Calculated properties

intermetallic NiCuAl$_2$ (No. 123) was studied in GGA-PBEsol, where its volume equals 12.2 Å³/atom.
Within vdW-DF-C09, tin mercury sulfide (SnHgS$_2$) (No. 123) is found to have a volume of 22.0 Å³/atom.
magnesium zinc oxide (MgZn$_3$O$_4$) (No. 9) was studied in GGA-PBEsol, where its volume equals 11.9 Å³/atom.
tantalum oxide (Ta$_2$O$_5$) (No. 55) was studied in DFT-LDA, where its volume equals 16.7 Å³/atom. Experiment gives Ta2O5 (Pmmm) a volume of 12.73 Å³/atom (diffraction).
cubic antiperovskite BiNSr$_3$ was studied in PBE+D3(BJ), where its volume equals 28.5 Å³/atom.
wurtzite AlN (-0.5% uniaxial strain along [0001]) was studied in GGA-PBEsol, where its volume equals 10.4 Å³/atom. In experiments on unstrained AlN (P63mc), the volume is 10.43 Å³/atom (diffraction).
Within GGA-PBE, nickel palladium rhodium sulfide (NiPdRh$_4$S$_8$) (No. 216) is found to have a volume of 17.0 Å³/atom.
intermetallic VMnZn$_6$ (No. 123) (-1.6% biaxial strain in the (001) plane) was studied in MACE-MPA-0 (machine-learned potential), where its volume equals 14.0 Å³/atom.
MoS$_2$Se$_2$W (No. 156) (+1.2% biaxial strain in the (0001) plane) was studied in PBE+D3(BJ), where its volume equals 18.9 Å³/atom.
intermetallic Ir$_4$CoCu$_4$Al$_7$ (No. 35) (-2.25% biaxial strain in the (100) plane) was studied in r2SCAN meta-GGA (remark: doubtful), where its volume equals 12.9 Å³/atom.
Within PET-OMat-S (machine-learned potential), HfTi3O8 (Cmmm) is found to have a volume of 11.2 Å³/atom.
intermetallic LiBaBi (No. 189) (+2% uniaxial strain along [0001]) was studied in GGA-PBE, where its volume equals 34.6 Å³/atom.
Within GGA-PBEsol, Ag2KVF6 (Fm-3m) is found to have a volume of 16.0 Å³/atom.
Within SevenNet-l3i5+D3(BJ) (machine-learned potential), I$_2$K$_2$Na$_2$O (No. 139) (at 4 GPa) is found to have a volume of 25.9 Å³/atom.
fcc Fe was studied in GGA-PBE, where its volume equals 10.7 Å³/atom. Experimentally, it has a volume of 11.58 Å³/atom (diffraction).
AsGa$_2$InN$_2$ (No. 156) (at 6 GPa) was studied in GGA-PBEsol, where its volume equals 14.7 Å³/atom.
beryllium cadmium mercury selenide (BeCd$_2$HgSe$_4$) (No. 25) was studied in GGA-PBEsol, where its volume equals 25.1 Å³/atom.
cubic LaCoO3 (Pm-3m) (at 5 GPa) was studied in r2SCAN meta-GGA, where its volume equals 10.8 Å³/atom. When LaCoO3 (Pm-3m) at ambient pressure is measured, the volume is 11.15 Å³/atom (diffraction).
sodium selenide (Na$_2$Se$_3$) (No. 36) was studied in PBE+D3(BJ), where its volume equals 23.8 Å³/atom.
Ba2TiPbO6 (Amm2) (+1.5% biaxial strain in the (001) plane) was studied in SevenNet-0 (machine-learned potential), where its volume equals 15.6 Å³/atom.
Within GGA-PBEsol, indium gallium arsenide (In$_3$Ga$_2$As$_5$) (No. 160) (+1.6% biaxial strain in the (11-20) plane) is found to have a volume of 26.6 Å³/atom.
Within GGA-PBEsol, intermetallic MoNbRe$_2$ (No. 12) is found to have a volume of 15.4 Å³/atom.
Within rev-vdW-DF2, B$_2$InN$_3$ (No. 63) is found to have a volume of 11.3 Å³/atom.
nickel indium bismuth antimonide (Ni$_6$In$_2$BiSb) (No. 25) (+1% biaxial strain in the (100) plane) was studied in PET-OMat-S (machine-learned potential), where its volume equals 16.4 Å³/atom.
Within rVV10+U, copper thallium oxide (CuTlO$_2$) (No. 166) is found to have a volume of 16.1 Å³/atom.
AsAu$_2$Li$_2$Sb$_3$Sn$_2$ (No. 42) was studied in GGA-PBE, where its volume equals 26.7 Å³/atom.
cubic SrF2 (Fm-3m) was studied in GGA-PBE, where its volume equals 16.8 Å³/atom. When SrF2 (Fm-3m) is measured, the volume is 15.54 Å³/atom (diffraction).
Within GGA-PBE, O$_{14}$P$_4$TiV (No. 1) (-1% biaxial strain in the (001) plane) is found to have a volume of 13.2 Å³/atom.
Within non-SCC DFTB (tight binding), alpha-quartz SiO2 (P3221) (+2% biaxial strain in the (0001) plane) is found to have a volume of 12.8 Å³/atom. Experimentally, unstrained SiO2 (P3221) has a volume of 12.58 Å³/atom (298 K, diffraction).
tantalum niobium vanadium nitride (Ta$_3$NbV$_2$N$_6$) (No. 150) (+1.6% biaxial strain in the (0001) plane) was studied in GGA-PBE, where its volume equals 11.1 Å³/atom.
Within GGA-PBE, Cu$_5$S$_4$Te (No. 8) is found to have a volume of 19.4 Å³/atom.
Ti3Ru2Al3 (Pmm2) was studied in revTPSS, where its volume equals 14.7 Å³/atom.